Formula  Symmetry  Theory  Volume [Å³/atom]  measured
clinopyroxene CaNiGe2O6  -  r2SCAN+U  11.8  -
PdAg4Au7  P-1  r2SCAN meta-GGA  17.2  -
Cs2ZrF6  P-3m1  r2SCAN meta-GGA  19.6  volume = 19.81 Å³/atom (diffraction)
InOOH-type ScO(OH)  -  r2SCAN+rVV10  9.4  -
GdNi4Si  Cmmm  r2SCAN meta-GGA  13.4  -
Mn3CuAl4  Pmmm  r2SCAN meta-GGA  13.5  -
Li2MnGeO4  Pmn21  r2SCAN+U  11.1  -
CaSnF6  R-3  r2SCAN+rVV10  15.0  -
CuMnGaSe3  Cm  r2SCAN+rVV10  22.5  -
CaRhH3  Pm-3m  r2SCAN meta-GGA  9.6  -
KSr(CO3)F  P-6m2  r2SCAN meta-GGA  16.0  volume = 16.07 Å³/atom (293 K, diffraction)
Fe15GaGe4  R-3m  r2SCAN meta-GGA  11.9  -
Cr3AlB4  Pmmm  r2SCAN meta-GGA  8.7  volume = 8.83 Å³/atom (diffraction)
MgBeSe2  I-42d  r2SCAN meta-GGA  21.3  -
La2Os  Pnma  r2SCAN meta-GGA  27.7  -
AgCdInSe3  Cm  r2SCAN+rVV10  27.9  -
Fe3Si  Fm-3m  r2SCAN meta-GGA  11.1  volume = 11.34 Å³/atom (diffraction)
PbMoF6  P-1  r2SCAN meta-GGA  13.4  -
YCu2Ge2  I4/mmm  r2SCAN meta-GGA  16.7  -
HfRhZn  Pnma  r2SCAN meta-GGA  16.4  -
Bi2SiO5  Cmc21  r2SCAN+rVV10  13.7  -
MgP2  Pna2_1  r2SCAN meta-GGA  23.1  -
Li2BiTe3  P-1  r2SCAN meta-GGA  30.6  -
La2Co2Rh3B4  Fmmm  r2SCAN meta-GGA  13.3  -
Th4P3S  R-3m  r2SCAN meta-GGA  24.8  -
Mg2Ni7  C2/m  r2SCAN meta-GGA  12.2  -
ScTe2  P-3m1  r2SCAN+rVV10  30.2  -
K5Sc3F14  P4/mnc  r2SCAN meta-GGA  16.4  -
CaSbO2I  Cmcm  r2SCAN+rVV10  20.1  -
rock-salt CaTe  -  r2SCAN meta-GGA  32.5  volume = 31.93 Å³/atom (diffraction)
NiTaO4  I4_1md  r2SCAN meta-GGA  10.6  -
6H-BaFeO3  -  r2SCAN meta-GGA  12.5  BaFeO3 (R3m): volume = 13.08 Å³/atom (293 K, diffraction)